Calculated properties

With r2SCAN meta-GGA, we obtain for a (001)-oriented monoclinic ordered Zr<sub>0.5</sub>Ti<sub>0.5</sub>O<sub>2</sub> surface (space group P2<sub>1</sub>) (thickness t = 10.2 Å) a computed smallest direct gap of 3.007 eV. In the lab, bulk Zr0.5Ti0.5O2 (alloy, Pbcn) shows a band gap of 3.65 eV (diffuse reflectance at room temperature).